First-principles data

DFT (PBEsol) predicts that Zn3Ag3AsP2 (P-6) has a formation enthalpy of 0.16 eV per atom.
DFT (PBEsol) gives a sheet of ordered W$_{0.5}$Mo$_{0.5}$S$_2$ (+3% biaxial strain in its plane) a strain energy of 26.46 meV atom⁻¹ and an average in-plane stress σ$_{2D}$ (+ tensile, − compressive) of 4.794 N/m.
DFT (r2SCAN) gives a sheet of VOBr a maximum atom-resolved spin moment of 1.883 Bohr magnetons.
DFT (PBE) gives Sn$_6$Mn$_6$Hf (#191) a magnetic moment of 0.97 μB per atom.
DFT (PBE) predicts that a sheet of YI3 (on the lattice of SbI3) has an average nearest-neighbor distance ⟨d$_{NN}$⟩ of 3.041 Å, a thickness between the outermost atoms of 3.543 Å and a mean bond length between the Y site and its 6 nearest neighbours of 3.041 Å.
In experiments on PdFe (P4/mmm), the ordered moment is 2.9 μB (for Fe, neutron diffraction). DFT (r2SCAN) gives PdFe (#166) a DOS within ~0.2 eV of E$_F$ of 0.854 states/eV per atom, a mean magnitude of the group velocity on the Fermi surface of 3.946 10⁵ m/s, a spin polarisation in the vicinity of the Fermi level of -68.96 % and a maximum atom-resolved spin moment of 3.161 Bohr magnetons.
DFT-LDA predicts that Sn$_8$AuPd (#21) (-3% uniaxial strain along [010]) has a lattice constant a of 6.491 Å, a b lattice parameter of 11.10 Å, a cell length c of 6.479 Å, a volumetric mass density of 8.916 g/cm³, an average nearest-neighbor distance ⟨d$_{NN}$⟩ of 2.770 Å and a shortest Pd–X distance (X in the first shell) of 2.753 Å.
PBE+D3(BJ) gives MoSeS (#164) (+1.2% biaxial strain in the (0001) plane) a cell volume per atom of 18.8 A^3/atom.
In experiments on unstrained GaS (P63/mmc), the refractive index is 2.715 (at 633 nm). In experiments on unstrained GaS (beta, hexagonal layered, P63/mmc), the electronic permittivity is 6.54 (single crystal, in the basal plane, 300 K, refractive index dispersion from transmission and reflection). PBE+D3(BJ) gives GaS (#187) (+3% biaxial strain in the (0001) plane, other dimensions held) (remark: doubtful) a mean high-frequency relative permittivity of 6.511 and a zero-frequency electronic refractive index (directional average) of 2.552.
HSE06@PBE gives a sheet of SnSb$_2$Te$_4$ (-1% biaxial strain in its plane) an ionisation energy of 4.60 eV.
DFT (r2SCAN) gives SrZnVO4 (I4mm) a magnetic moment of 0.14 μB per atom.
DFT (PBE) predicts that Mn$_2$Mg$_2$N (#123) has a lattice constant a of 4.354 Å, a cell length c of 3.750 Å, a volumetric mass density of 4.028 g/cm³ and an average nearest-neighbor distance ⟨d$_{NN}$⟩ of 2.196 Å.